Simulation summary

| compound | space group | expt. | method | cell volume per atom [Å^3/atom] |
|---|---|---|---|---|
| Ba₂VO₄ | I4/mmm | - | r2SCAN+U | 15 |
| thallium(I) orthovanadate | Imm2 | - | r2SCAN | 20 |
| thallium pentaphosphide | Pmc2₁ | volume = 22.60 Å³/atom (diffraction) | r2SCAN | 24 |
| LiAlSe2 | Pna21 | - | r2SCAN | 23 |
| alpha-hafnium fluoride | - | HfF4 (C2/c): volume = 11.89 Å³/atom (diffraction) | r2SCAN | 12 |
| Sr₂ZnS₃ | Pnma | - | r2SCAN | 24 |
| Ca2CuO2Cl2 | I4/mmm | volume = 15.99 Å³/atom (diffraction) | r2SCAN | 16 |
| sarcopside-type Co3(PO4)2 | P21/c | volume = 12.29 Å³/atom (diffraction) | r2SCAN+U | 11 |
| yttrium disulfide | C2/m | - | r2SCAN | 23 |
| SrAg₂F₈ | I422 | - | r2SCAN | 16 |
| CuIn₂PSe₂ | I-4m2 | - | r2SCAN+rVV10 | 25 |
| CrP3O9 | P21/c | volume = 14.56 Å³/atom (diffraction) | r2SCAN+U | 15 |
| Pb₂Ti₄O₉F₂ | C2/m | - | r2SCAN | 12 |
| K₂TiSi₃O₉ | P6₃/m | volume = 13.16 Å³/atom (diffraction) | r2SCAN | 13 |
| ZnZrNb2O8 | P2 | - | r2SCAN | 12 |
| MgZnMoO4 | Imma | - | r2SCAN+U | 11 |